DFT results

Formula & Symmetry & Case & measured & Method & Remark & Result \\
\hline
Sr$_{2}$SiCN$_{4}$ & C2/m & - & - & PBEsol & - & a-axis length 11.31 Å; lattice parameter b 3.987 Å; length of lattice vector c 6.623 Å; D$_{calc}$ 3.187 g cm⁻³; average distance from each atom to its closest neighbor 1.700 Å; ∠(a, c) of the conventional cell 108.7 ° \\
ZrSi$_{3}$C$_{4}$ & Amm2 & - & - & r2SCAN & - & compression modulus 189 GPa \\
Sc2Fe3Ir & R-3m & spins up-up-down & - & v2-sregTM & - & calculated band gap 0.00 eV \\
cesium magnesium tin arsenide CsMg$_{2}$Sn$_{2}$As$_{3}$ & Pmmm & - & - & PET-MAD-S 1.6 (machine-learned potential) & - & V/N 30.1 A^3/atom \\
Ti-Mo-Co-Ag compound TiMoCo$_{4}$Ag$_{2}$ & P-4m2 & - & - & LDA & doubtful: it includes the strain energy of another functional's geometry & formation enthalpy 0.15 eV atom⁻¹ \\
rock-salt TaC & Fm-3m & - & bulk modulus 344 GPa (room-temperature experiment of Brown et al. 1966) & WC & - & compression modulus 344 GPa \\
nickel palladium germanide Ni$_{2}$Pd$_{4}$Ge$_{3}$ & Amm2 & -1% isotropic strain within the (001) plane & - & r2SCAN & - & density of states N(E) averaged over approximately E$_{F}$ ± 0.2 eV 0.298 states/eV per atom \\
In$_{2}$Al$_{4}$P$_{3}$Sb$_{3}$ & P3m1 & -2% isotropic strain within the (0001) plane & - & SG4 & - & V/N 25.3 A^3/atom \\